First-principles data

According to DFT-r2SCAN, GaAgB₄S₈ [No. 5] has a volume of 16 Å3/atom.
According to RPBE, ThTe₂ [No. 164] (compare: structure) has a V_RPBE of 53.85 Å3/atom and a RPBE enthalpy of formation ΔHf at 0 K of -1.226 eV per atom.
According to DFT-r2SCAN, monoclinic YO₂H has a volumetric mass density of 4.58 g/cm3, an energy above the convex hull of competing phases of -24 meV/atom and a crystal binding energy relative to isolated atoms of 5.89 eV per atom.
According to r2SCAN+rVV10, V₂F₇ [No. 74] has a volume of 13 Å3/atom.
According to DFT-PBE, Mo3Ir [Pm-3n] has a compression modulus of 282 GPa.
According to DFT-r2SCAN, PbGe₂O₆ [No. 149] has a volume of 10 Å3/atom.
At the DFT-r2SCAN level, GaLi₅S₄ [No. 11] shows a volume of 17 Å3/atom.
According to DFT-r2SCAN, FeLiRb₂F₆ [No. 225] has a ΔHf of -3.0 eV per atom.
According to DFT-r2SCAN, Rb2Pt4AgTl3 [P-4m2] has a net spin moment of 0.0 μ_B/atom.
At the DFT-r2SCAN level, Sc2ZrCl4 [Cm] shows a volume of 25 Å3/atom.
At the DFT-PBE level, PtBe [P213] shows a ΔHf of -0.6 eV per atom.
According to DFT-r2SCAN, YKRb₂F₆ [No. 148] has a volumetric mass density of 3.46 g/cm3, an energy above the convex hull of competing phases of 10 meV/atom and a crystal binding energy relative to isolated atoms of 4.73 eV per atom.
At the DD-r2SCANH with spin-orbit coupling level, InCd₂LiTe₄ [No. 121] shows a difference between the lowest direct and fundamental band gaps (E_dir − Eg) in DD-r2SCANH of 0.00 eV.
At the DFT-r2SCAN level, cubic BaF2 [Fm-3m] (gap: HSE06, wavelength: 220, thickness: 500) shows a calculated Kane energy parameter of the lowest vertical band-to-band transition of 6.23 eV.
According to DFT-PBE, La₂O₂Te [No. 164] has a volumetric mass density of 6.38 g/cm3 and a crystal binding energy relative to isolated atoms of 6.33 eV per atom.
According to DFT-r2SCAN, IrPaGe [No. 62] has a volume of 19 Å3/atom.
According to r2SCAN+U, Mn₃Ni₂F₁₀ [No. 12] has a largest local moment of 4.26 Bohr magnetons, a saturation magnetization of 0.71 T and an energy gain of the FM state over the most stable alternative spin configuration of -31 meV per magnetic atom.
According to r2SCAN+U, LTO NiLa₂O₄ has a calculated Eg of 2.5 eV. As measured, it has a band gap of 4.0 eV (charge-transfer gap from optical and X-ray absorption spectra).
At the r2SCAN+rVV10 level, CdPbTe₂ [No. 19] shows a ΔHf of -0.4 eV per atom.
At the DFT-r2SCAN level, Rh₄U₃Ge₄ [No. 217] shows a ΔHf of -0.6 eV per atom.
According to DFT-PBE, NiSc₂B₆ [No. 127] has a volumetric mass density of 4.14 g/cm3, an energy above the convex hull of competing phases of 52 meV/atom, a crystal binding energy relative to isolated atoms of 6.22 eV per atom and a density of states at the Fermi level of 0.31 per eV per atom.
At the DFT-r2SCAN level, In₂Rh₁₅La₂ [No. 166] shows a volumetric mass density of 10.83 g/cm3, an energy above the convex hull of competing phases of 86 meV/atom, a crystal binding energy relative to isolated atoms of 5.22 eV per atom and a density of states at the Fermi level of 1.21 per eV per atom.
At the r2SCAN+U+rVV10 level, Mn₂BaO₄ [No. 40] shows a volumetric mass density of 5.70 g/cm3.
At the PBEsol+DMFT at 600 K, paramagnetic level, CrMnTeO₆ [No. 7] (double counting: following, kelvin: 600) shows an Eg (DMFT, paramagnetic) of 1.3 eV, a maximum persistent local moment μ_loc (one Cartesian component, paramagnetic DMFT) of 3.9 Bohr magnetons and a largest DMFT instantaneous on-site magnetic moment (z component) of 3.95 Bohr magnetons.
According to DFT-HSE06, EuBaCs₂Cl₆ [No. 225] has a calculated minimum direct band gap of 2.73 eV.
At the r2SCAN, an upper bound level, Fe₂SrO₄ [No. 8] shows a ferroelectric double-well depth of 1.4 meV/atom and a barrier height ΔE for switching the polarization from +P to −P of 1.4 meV/atom.
At the DFT-r2SCAN level, CaVHO2 [C2/c] shows a calculated Eg of 0.4 eV.
At the DFT-HSE06 level, Cd₂Lu₇Li₇O₁₆ [No. 8] shows a calculated minimum direct band gap of 4.59 eV and a volumetric mass density of 7.50 g/cm3.
At the r2SCAN+D4 level, PH₂Cl₃ [No. 148] (spin-paired calculation) shows a calculated Eg of 2.5 eV.
At the r2SCAN+U level, WCrSr₂O₆ [No. 14] shows a ΔHf of -2.8 eV per atom.
At the r2SCAN+rVV10 level, Ba₂LiSb [No. 225] shows a volumetric mass density of 4.54 g/cm3, an energy above the convex hull of competing phases of 153 meV/atom, a crystal binding energy relative to isolated atoms of 2.92 eV per atom and a density of states at the Fermi level of 0.38 per eV per atom.
At the DFT-r2SCAN level, Rb2SrOs2O7 [I4/mmm] shows a largest local moment of 1.03 Bohr magnetons, a saturation magnetization of 0.00 T and an energy gain of the FM state over the most stable alternative spin configuration of -208 meV per magnetic atom.